## MgAl2 in Cmmm
PET-OMat-S (machine-learned potential) results
energy relative to the ordered I4/mmm structure: -1.225 meV/atom

## In-Pd-Sn compound In5PdSn2 in Pmm2, no. 25
SevenNet-l3i5 (machine-learned potential) results
remark: doubtful: it relaxed to a cell whose proportions differ from the given one's by over 8%
formation energy from the elements: -0.05 eV/atom

## V2Hf3S2Se8 in P3m1, no. 156, uniaxial strain ε = +0.8% along [1-100]
PBE+D3(BJ) results
remark: doubtful: the run may have ended in a false, metastable or unconverged electronic or spin state
DOS near EF (about ±0.4 eV): 0.473 states/eV per atom
spin polarisation of the electronic states near the Fermi level: 23.82 %
largest atomic spin magnetic moment: 1.224 Bohr magnetons
strain energy: 13.20 meV/atom
axial stress under uniaxial loading (tensile positive): 1.270 GPa

## cubic NbSrO3
LAK results
DOS near EF (about ±0.2 eV): 0.240 states/eV per atom

## Al3PAsSb in P3m1, -2% uniaxial strain along [11-20]
PET-OMAD-S+D3(BJ) (machine-learned potential) results
remark: without LO-TO splitting
highest Γ-point phonon frequency: 434 cm⁻¹

## manganese bismuth telluride MnBi2Te4, 2D sheet, biaxially strained in plane by -0.8%
GGA-PBEsol results
valence band maximum below the vacuum level: 4.59 eV

## Ni
GGA-PBEsol results
single-crystal elastic constant C12: 184.3 GPa
single-crystal elastic constant C44: 148.7 GPa
largest atomic spin magnetic moment: 0.604 Bohr magnetons
Poisson's ratio from the Hill-averaged bulk and shear moduli: 0.296
aggregate compressional wave velocity VP: 6.294 km s⁻¹
vt (polycrystal): 3.385 km s⁻¹
experimental value: C12 154.9 GPa (single crystal, 300 K), C44 124.7 GPa (fcc), ordered moment 0.62 μB (for Ni, neutron scattering), Poisson's ratio 0.312 (fcc), longitudinal speed of sound 5480 m/s, transverse speed of sound 3 km/s (polycrystal, 295 K)

## Bi2WO6 in Cmce
r²SCAN results
formation energy from the elements: -1.84 eV/atom
experimental value: Bi2WO6 (Pca21): formation enthalpy -1441 kJ/mol, or -1.659 eV/atom (oxide-melt solution calorimetry)

## strontium zirconium lead oxide Sr2ZrPbO6 in P4/mmm, no. 123
LDA results
conduction-band effective mass: 0.22 m₀

## Mn-Pt-Co compound MnPtCo6 in P4/mmm, no. 123, lattice fixed to that of MnFeCo6
LDA results
spin polarisation of the electronic states near the Fermi level: -7.15 %

## TaNbC2 in P-6m2
GGA-PBEsol results
formation energy from the elements: -0.45 eV/atom

## hafnium zirconium nitride HfZr5N6 in C2/m, no. 12, +2% equibiaxial strain in (100), other strain components zero
r²SCAN results
DOS near EF (about ±0.4 eV): 0.309 states/eV per atom